Calculated properties

Compound  Symmetry  Method  Result  observed
Li<sub>3</sub>Mn<sub>4</sub>Ni<sub>5</sub>Ge<sub>4</sub>  P-43m, cubic  DFT (r2SCAN)  net spin moment 1.0 μB per atom  -
K<sub>2</sub>CrF<sub>4</sub>  I4/mmm, tetragonal  DFT (r2SCAN)  formation enthalpy -2.9 eV atom⁻¹  -
AgCuF<sub>3</sub>  Pnma, orthorhombic  DFT (r2SCAN)  formation enthalpy -1.6 eV atom⁻¹  -
MnS<sub>2</sub>  Fd-3m, cubic  r²SCAN+rVV10  mean atomic volume 18 Å^3/atom  MnS2 (Pa-3): volume = 18.76 Å³/atom (diffraction)
BaCuTeF  P4/nmm, tetragonal  r²SCANh  theoretical band gap 1.9 eV  band gap = 2.3 eV
KThTa2N5  P4/mmm  hybrid DFT (HSE06)  theoretical minimum direct band gap 0.68 eV  -
FeCo<sub>6</sub>Cu  Fm-3m, cubic  DFT (r2SCAN)  mean atomic volume 11 Å^3/atom  -
NaCl-type ZrAs  -  DFT (r2SCAN)  formation enthalpy -1.3 eV atom⁻¹  -
MgInPTe  Cc  HSEsol  mean atomic volume 29 Å^3/atom  -
RaF2  Fm-3m  r²SCAN0  theoretical minimum direct band gap 9.23 eV; ρ 6.79 g/cm³; formation energy ΔE<sub>cp</sub> relative to the most competing phases -922 meV/atom  density = 6.7 g/cm³ (cubic, 298 K)
CuNi4O8  C2/m  r²SCAN+U  mean atomic volume 10 Å^3/atom  -
EuSiO<sub>2</sub>(OH)<sub>2</sub>  C2, monoclinic  DFT (r2SCAN)  mean atomic volume 11 Å^3/atom  -
Co5Pt13Sn2  Cmmm  DFT (PBE)  theoretical band gap 0.0 eV  -
Ni<sub>3</sub>CdH  Pm-3m, cubic  DFT (r2SCAN)  net spin moment 0.1 μB per atom  -
MnFeCoB  F-43m, cubic  DFT (r2SCAN)  bulk modulus 241 GPa  -
RhZn<sub>2</sub>  Cmcm, orthorhombic  DFT (r2SCAN)  mean atomic volume 13 Å^3/atom  -